CdGaAsO in P$\bar{1}$ by r2SCAN+rVV10 => mean atomic volume 19.1 Å³/atom
sodium tetratungstate in P$\bar{1}$ by r²SCAN => mean atomic volume 12.9 Å³/atom
Ag$_2$HfSiO$_5$ in Pm by r²SCAN => mean atomic volume 13.2 Å³/atom
CoGaAl$_2$ in Cm by r²SCAN => mean atomic volume 14.3 Å³/atom
GaHfSbO6 in Pnc2 by r2SCAN+rVV10 => mean atomic volume 11.1 Å³/atom
Lu2Cu2MgS5 in Cmcm by r2SCAN+rVV10 => mean atomic volume 17.8 Å³/atom
La2Rh3C2 in P1, no spin by r²SCAN => mean atomic volume 17.0 Å³/atom
Cr$_4$Si in R$\bar{3}$m by r²SCAN => mean atomic volume 11.8 Å³/atom
Ca$_2$Y$_3$Co$_5$C$_5$ in P4$_2$ by r²SCAN => mean atomic volume 15.6 Å³/atom
Bi$_2$AlO$_5$ in Pmc2$_1$, NM calculation by r2SCAN+U+rVV10 => mean atomic volume 13.3 Å³/atom
copper(II) molybdate in C2/c by r2SCAN+U => mean atomic volume 13.6 Å³/atom [observed: CuMoO4 (P-1): volume 12.68 Å³/atom (diffraction)]
AgFe(SeO3)2 in R-3 by r2SCAN+U+rVV10 => mean atomic volume 12.9 Å³/atom [observed: AgFe(SeO3)2 (Pna21): volume 13.95 Å³/atom (diffraction)]
Ni$_3$ZrO$_5$ in P4/mmm by r2SCAN+U => mean atomic volume 9.8 Å³/atom
CsGaSe$_2$-mC16 by HSEsol => mean atomic volume 33.6 Å³/atom
ferroferric oxide in Imma by r2SCAN+U => mean atomic volume 10.9 Å³/atom [observed: Fe3O4 (Fd-3m): volume 10.50 Å³/atom (diffraction)]
MgSc2S4 in P2/m by r²SCAN => mean atomic volume 20.2 Å³/atom [observed: MgSc2S4 (Fd-3m): volume 21.43 Å³/atom (diffraction)]
Cu$_2$Mn(PO$_4$)$_2$ in P1 by r2SCAN+U => mean atomic volume 11.1 Å³/atom
Pt$_2$F$_7$ in C2/c by r2SCAN+rVV10 => mean atomic volume 13.3 Å³/atom
As2TeSeS in P21/m by optB86b-vdW => mean atomic volume 26.2 Å³/atom
MnPoO3 in Ibca by r2SCAN+U => mean atomic volume 14.2 Å³/atom
FrDy$_2$AlO$_5$ in P$\bar{6}$m2 by r²SCAN => mean atomic volume 14.9 Å³/atom
WGa in Fd-3m by r²SCAN => mean atomic volume 15.2 Å³/atom
GeW$_2$O$_7$ in P$\bar{1}$ by r2SCAN+U+rVV10 => mean atomic volume 12.6 Å³/atom
Ba$_2$(VO)$_3$(PF$_6$)F$_{12}$ in R32 by HSE => mean atomic volume 34.3 Å³/atom